Simulation summary

Within DFT-r2SCAN, Co2Pt3 [I4/mmm] is found to have a largest site-resolved magnetic moment of 2.24 Bohr magnetons, a magnetic polarization J of 0.89 T, a magnitude of the spin polarization at the Fermi level of 53 % and an energy of the lowest non-ferromagnetic order relative to the ferromagnetic state of 16 meV per magnetic atom.
CaNiPd3O8 [R-3m, #166] was studied in DFT-r2SCAN, where its largest site-resolved magnetic moment equals 1.67 Bohr magnetons, its magnetic polarization J equals 0.00 T and its energy of the lowest non-ferromagnetic order relative to the ferromagnetic state equals -3 meV per magnetic atom.
Ti6Al2C [Fm-3m, #225] was studied in DFT-r2SCAN (remark: the magnetic order is undecided), where its largest site-resolved magnetic moment equals 0.21 Bohr magnetons, its magnetic polarization J equals 0.20 T, its magnitude of the spin polarization at the Fermi level equals 63 % and its energy of the lowest non-ferromagnetic order relative to the ferromagnetic state equals 4 meV per magnetic atom.
MgCoPt6O12 [Pmmm, #47] was studied in r²SCAN+U, where its largest site-resolved magnetic moment equals 2.66 Bohr magnetons, its magnetic polarization J equals 0.00 T and its energy of the lowest non-ferromagnetic order relative to the ferromagnetic state equals -2 meV per magnetic atom.
Ba6Sb3O [Cmc2_1, #36] was studied in r²SCAN+rVV10 (remark: the magnetic order is undecided), where its largest site-resolved magnetic moment equals 0.05 Bohr magnetons, its magnetic polarization J equals 0.02 T and its magnitude of the spin polarization at the Fermi level equals 64 %.
In the lab, La2CoO4 (phase not stated) shows an ordered moment of 2.9 μB (single crystal, for Co, same in both magnetic phases, not corrected for zero-point reduction, neutron diffraction). Within DFT-r2SCAN, tetragonal La2CoO4 [I4/mmm, #139] is found to have a largest site-resolved magnetic moment of 2.35 Bohr magnetons, a magnetic polarization J of 0.00 T and an energy of the lowest non-ferromagnetic order relative to the ferromagnetic state of -80 meV per magnetic atom.
Within DFT-r2SCAN, Ba3NbO6 [P1, #1] (remark: the magnetic order is undecided) is found to have a largest site-resolved magnetic moment of 0.53 Bohr magnetons, a magnetic polarization J of 0.07 T and an energy of the lowest non-ferromagnetic order relative to the ferromagnetic state of 0.0 meV per magnetic atom.
Sc2FeSi2 [C2/m, #12] was studied in DFT-r2SCAN, where its largest site-resolved magnetic moment equals 1.91 Bohr magnetons, its magnetic polarization J equals 0.00 T, its magnitude of the spin polarization at the Fermi level equals 0.00 % and its energy of the lowest non-ferromagnetic order relative to the ferromagnetic state equals -70 meV per magnetic atom.
Fe2Sc2Te5 [Cmc21] was studied in DFT-r2SCAN, where its largest site-resolved magnetic moment equals 3.21 Bohr magnetons, its magnetic polarization J equals 0.00 T, its magnitude of the spin polarization at the Fermi level equals 0.00 % and its energy of the lowest non-ferromagnetic order relative to the ferromagnetic state equals -9 meV per magnetic atom.
Within r²SCAN+rVV10, MnIn6Bi2 [Amm2, #38] is found to have a largest site-resolved magnetic moment of 3.85 Bohr magnetons, a magnetic polarization J of 0.00 T, a magnitude of the spin polarization at the Fermi level of 0.00 % and an energy of the lowest non-ferromagnetic order relative to the ferromagnetic state of -42 meV per magnetic atom.
LiY4Mg3 [R-3m, #166] was studied in DFT-r2SCAN (remark: the magnetic order is undecided), where its largest site-resolved magnetic moment equals 0.12 Bohr magnetons, its magnetic polarization J equals 0.05 T, its magnitude of the spin polarization at the Fermi level equals 1 % and its energy of the lowest non-ferromagnetic order relative to the ferromagnetic state equals 1 meV per magnetic atom.
Within r²SCAN+U, BaCoO2 [P3_121, #152] is found to have a largest site-resolved magnetic moment of 2.38 Bohr magnetons, a magnetic polarization J of 0.00 T and an energy of the lowest non-ferromagnetic order relative to the ferromagnetic state of -74 meV per magnetic atom.
LaMoO4 [C2/c, #15] was studied in DFT-HSE06, where its largest site-resolved magnetic moment equals 0.45 Bohr magnetons, its magnetic polarization J equals 0.00 T and its energy of the lowest non-ferromagnetic order relative to the ferromagnetic state equals -4 meV per magnetic atom.
Within DFT-r2SCAN, Fe13Pt3 [Pm-3m] is found to have a largest site-resolved magnetic moment of 3.08 Bohr magnetons, a magnetic polarization J of 2.24 T, a magnitude of the spin polarization at the Fermi level of 42 % and an energy of the lowest non-ferromagnetic order relative to the ferromagnetic state of 120 meV per magnetic atom.
Experiment gives Fe3NiN (Pm-3m) a saturation moment per atom of 1.43 μB (powder). Fe3NiN [Pm-3m, #221] was studied in DFT-r2SCAN, where its largest site-resolved magnetic moment equals 2.57 Bohr magnetons, its magnetic polarization J equals 1.94 T, its magnitude of the spin polarization at the Fermi level equals 72 % and its energy of the lowest non-ferromagnetic order relative to the ferromagnetic state equals 102 meV per magnetic atom.
Within DFT-r2SCAN, V3Te4 [C2/m, #12] (remark: the magnetic order is undecided) is found to have a largest site-resolved magnetic moment of 2.31 Bohr magnetons, a magnetic polarization J of 0.48 T, a magnitude of the spin polarization at the Fermi level of 98 % and an energy of the lowest non-ferromagnetic order relative to the ferromagnetic state of 1 meV per magnetic atom.
Within DFT-r2SCAN, CaIr2O6 [P-31m, #162] (remark: the magnetic order is undecided) is found to have a largest site-resolved magnetic moment of 0.73 Bohr magnetons and a magnetic polarization J of 0.00 T.
copper germanate [P2_1/c, #14] was studied in r²SCAN+U, where its largest site-resolved magnetic moment equals 0.71 Bohr magnetons, its magnetic polarization J equals 0.00 T and its energy of the lowest non-ferromagnetic order relative to the ferromagnetic state equals -1 meV per magnetic atom.
Within DFT-r2SCAN, CuCrSnS4 [P4122] is found to have a largest site-resolved magnetic moment of 2.73 Bohr magnetons, a magnetic polarization J of 0.00 T and an energy of the lowest non-ferromagnetic order relative to the ferromagnetic state of -22 meV per magnetic atom.
FePd4 [I4/m, #87] was studied in DFT-r2SCAN, where its largest site-resolved magnetic moment equals 3.56 Bohr magnetons, its magnetic polarization J equals 0.74 T, its magnitude of the spin polarization at the Fermi level equals 75 % and its energy of the lowest non-ferromagnetic order relative to the ferromagnetic state equals 15 meV per magnetic atom.
Within DFT-HSE06, PbMn2O6 [P-31m, #162] (remark: the magnetic order is undecided) is found to have a largest site-resolved magnetic moment of 2.54 Bohr magnetons and a magnetic polarization J of 0.00 T.
ScCoRu [Imma, #74] was studied in DFT-PBEsol, where its largest site-resolved magnetic moment equals 0.61 Bohr magnetons, its magnetic polarization J equals 0.00 T, its magnitude of the spin polarization at the Fermi level equals 0.00 % and its energy of the lowest non-ferromagnetic order relative to the ferromagnetic state equals -5 meV per magnetic atom.
Within r²SCAN+U, Mn3TeO6 [R-3] is found to have a largest site-resolved magnetic moment of 4.19 Bohr magnetons, a magnetic polarization J of 0.00 T and an energy of the lowest non-ferromagnetic order relative to the ferromagnetic state of -15 meV per magnetic atom.
CuFe2Ti3(PO4)6 [P1, #1] was studied in r²SCAN+U (remark: the magnetic order is undecided), where its largest site-resolved magnetic moment equals 3.54 Bohr magnetons, its magnetic polarization J equals 0.19 T and its energy of the lowest non-ferromagnetic order relative to the ferromagnetic state equals 0.0 meV per magnetic atom.